## wolframite-type zinc tungstate
r2SCAN results
lattice constant a: 4.682 Å
lattice constant b: 5.730 Å
lattice constant c: 4.935 Å
experiment: a = 4.68, b = 5.712, c = 4.933 Å (wolframite, powder x-ray diffraction, on the paper's own axes)

## FeSi-type PtAl, Au dopant on a Pt site (AuPt), 1 of 32 replaced
r2SCAN results
lattice constant a: 4.883 Å
mean distance from the doped site to its 7 nearest neighbours: 2.671 Å
change in volume per atom: 0.276 %

## Mg<sub>8</sub>Ag<sub>2</sub>In in #44, Ga dopant on an In site (GaIn), 1 of 4 replaced
r2SCAN results
lattice constant a: 4.688 Å
lattice constant b: 14.07 Å
lattice constant c: 6.971 Å
mean distance from the doped site to its 9 nearest neighbours: 2.864 Å
change in volume per atom: -0.885 %

## GaAl<sub>4</sub>N<sub>2</sub>P<sub>3</sub> in #119
r2SCAN results
lattice constant a: 3.579 Å
lattice constant c: 24.60 Å

## ordered Mg<sub>0.75</sub>Zn<sub>0.25</sub>O in #8, Au dopant on a Mg site (AuMg) (site 1 of 3), 1 of 12 replaced
r2SCAN results
lattice constant a: 11.86 Å
lattice constant b: 3.254 Å
lattice constant c: 5.665 Å
mean distance from the doped site to its 4 nearest neighbours: 2.220 Å
change in volume per atom: 2.274 %

## InVO4 in Cmcm, Zn substituting for V, 1 in 6
HSE06 results
lattice constant a: 5.770 Å
lattice constant b: 8.558 Å
lattice constant c: 6.667 Å
mean distance from the doped site to its 4 nearest neighbours: 1.892 Å
change in volume per atom: 0.709 %

## WPt<sub>4</sub> in #12, Ni dopant on a Pt site (NiPt), 1 of 24 replaced
r2SCAN results
lattice constant a: 8.802 Å
lattice constant b: 3.888 Å
lattice constant c: 6.233 Å
mean distance from the doped site to its 12 nearest neighbours: 2.734 Å
change in volume per atom: -0.872 %

## Na<sub>2</sub>AlScTe<sub>4</sub> in #10
HSE06 results
lattice constant a: 7.261 Å
lattice constant b: 4.127 Å
lattice constant c: 7.878 Å
density: 4.640 g/cm³
mean distance to the nearest neighbour: 2.942 Å
mean distance from Te to its 6 nearest neighbours: 3.057 Å

## 6R-tantalum diselenide in #160, Sn dopant on a Ta site (SnTa) (site 2 of 2), 1 of 8 replaced
r²SCAN+rVV10 results
lattice constant a: 3.523 Å
lattice constant c: 38.15 Å
mean distance from the doped site to its 6 nearest neighbours: 2.745 Å
change in volume per atom: 3.490 %

## MgCu<sub>2</sub>In, thin (110)-oriented layer, ~11 Å thick
PBEsol results
lattice constant a: 4.433 Å
lattice constant b: 6.269 Å
mean distance to the nearest neighbour: 2.666 Å
height between the outermost atoms: 9.365 Å

## Heusler TiCo<sub>2</sub>Al, Pt dopant on a Co site (PtCo), 1 of 16 replaced
r2SCAN results
lattice constant a: 5.837 Å
mean distance from the doped site to its 8 nearest neighbours: 2.594 Å
change in volume per atom: 1.953 %

## InGaS3 in P61, Sn substituting for In, 1 in 6
r2SCAN results
lattice constant a: 6.804 Å
lattice constant c: 18.09 Å
mean distance from the doped site to its 5 nearest neighbours: 2.684 Å
change in volume per atom: 0.822 %

## RuNi4Al5 in P4/mmm, Cd substituting for Al (site 3 of 3), 1 in 20
r2SCAN results
lattice constant a: 2.934 Å
lattice constant c: 14.22 Å
mean distance from the doped site to its 14 nearest neighbours: 2.734 Å
change in volume per atom: 1.243 %

## ordered HgSe<sub>0.25</sub>Te<sub>0.75</sub> in #31, Cl dopant on a Se site (ClSe), 1 of 4 replaced
r2SCAN results
lattice constant a: 9.249 Å
lattice constant b: 8.002 Å
lattice constant c: 7.455 Å
mean distance from the doped site to its 4 nearest neighbours: 2.987 Å
change in volume per atom: 1.418 %

## Sc<sub>3</sub>ZrSb<sub>2</sub> in #115
r2SCAN results
lattice constant a: 4.239 Å
lattice constant c: 7.792 Å

## MgRu<sub>2</sub>B<sub>2</sub> in #127, Cu dopant on a Ru site (CuRu), 1 of 12 replaced
r2SCAN results
lattice constant a: 6.077 Å
lattice constant c: 2.870 Å
mean distance from the doped site to its 6 nearest neighbours: 2.375 Å
change in volume per atom: 0.073 %

## Al<sub>6</sub>N<sub>5</sub>As in #146
r2SCAN results
lattice constant a: 5.637 Å
lattice constant c: 15.68 Å

## Cd<sub>2</sub>SnZn<sub>2</sub>Te<sub>5</sub> in #8
HSE06 results
lattice constant a: 8.016 Å
lattice constant b: 23.14 Å
lattice constant c: 4.506 Å

## MgCdSTe in R3m
HSE06 results
lattice constant a: 4.336 Å
lattice constant c: 42.77 Å
density: 4.240 g/cm³
mean distance to the nearest neighbour: 2.582 Å
shortest distance between two atoms: 2.446 Å

## rhombohedral lanthanum gallate, Cd dopant on a La site (CdLa), 1 of 8 replaced
r2SCAN results
lattice constant a: 5.523 Å
lattice constant c: 13.31 Å
mean distance from the doped site to its 3 nearest neighbours: 2.287 Å
change in volume per atom: -0.602 %

## Ir<sub>7</sub>Rh<sub>3</sub> in #2, Pt dopant on a Rh site (PtRh) (next to 12 Ir), 1 of 9 replaced
r2SCAN results
lattice constant a: 3.835 Å
lattice constant b: 5.423 Å
lattice constant c: 7.175 Å
mean distance from the doped site to its 12 nearest neighbours: 2.730 Å
change in volume per atom: 0.381 %

## CsVN2 in Fd-3m, Ta substituting for V, 1 in 8
r2SCAN results
lattice constant a: 8.386 Å
mean distance from the doped site to its 4 nearest neighbours: 1.918 Å
change in volume per atom: 2.519 %

## Zr6AlC4 in P21/m
r2SCAN results
lattice constant a: 3.390 Å
lattice constant b: 17.74 Å
lattice constant c: 5.881 Å

## D011 nickel trialuminide, Fe dopant on an Al site (FeAl) (3-fold site), x_Fe = 4.17%
PBEsol results
lattice constant a: 6.597 Å
lattice constant b: 7.282 Å
lattice constant c: 4.727 Å
mean distance from the doped site to its 3 nearest neighbours: 2.530 Å
change in volume per atom: -1.202 %

## MoNiCuAl in #99, Ag dopant on a Cu site (AgCu), x_Ag = 25%
PBEsol results
lattice constant a: 2.724 Å
lattice constant c: 6.989 Å
mean distance from the doped site to its 12 nearest neighbours: 2.724 Å
change in volume per atom: 3.103 %

## ScCoPtGa in #216
PBEsol results
lattice constant a: 6.137 Å
density: 10.60 g/cm³
mean distance to the nearest neighbour: 2.657 Å
shortest distance between two atoms: 2.657 Å

## InSiCN in #156
r2SCAN results
lattice constant a: 3.256 Å
lattice constant c: 5.494 Å
density: 5.559 g/cm³
mean distance to the nearest neighbour: 1.895 Å
mean distance from In to its 4 nearest neighbours: 2.144 Å

## PbMn<sub>2</sub>Cl<sub>6</sub> in #162
r2SCAN results
lattice constant a: 6.537 Å
lattice constant c: 6.244 Å
density: 3.807 g/cm³
mean distance to the nearest neighbour: 2.573 Å
shortest distance between two atoms: 2.530 Å

## Mg<sub>2</sub>Pt<sub>5</sub>Sb in #55, Pb dopant on a Sb site (PbSb), 1 of 4 replaced
r2SCAN results
lattice constant a: 5.671 Å
lattice constant b: 11.14 Å
lattice constant c: 4.054 Å
mean distance from the doped site to its 12 nearest neighbours: 2.890 Å
change in volume per atom: 0.464 %

## SbBrCl<sub>3</sub> in #1, Te dopant on a Br site (TeBr) (site 1 of 2), 1 of 6 replaced
r²SCAN+D3(BJ) results
lattice constant a: 6.672 Å
lattice constant b: 6.983 Å
lattice constant c: 7.689 Å
mean distance from the doped site to its nearest neighbour: 2.450 Å
change in volume per atom: 1.120 %

## Sc<sub>4</sub>CSn<sub>2</sub> in #139, N dopant on a C site (NC), 1 of 5 replaced
r2SCAN results
lattice constant a: 4.440 Å
lattice constant c: 14.92 Å
mean distance from the doped site to its 6 nearest neighbours: 2.239 Å
change in volume per atom: -0.702 %

## calcium nitride hydride in #166
HSE06 results
lattice constant a: 3.560 Å
lattice constant c: 17.54 Å
density: 2.463 g/cm³
mean distance to the nearest neighbour: 2.463 Å
shortest distance between two atoms: 2.398 Å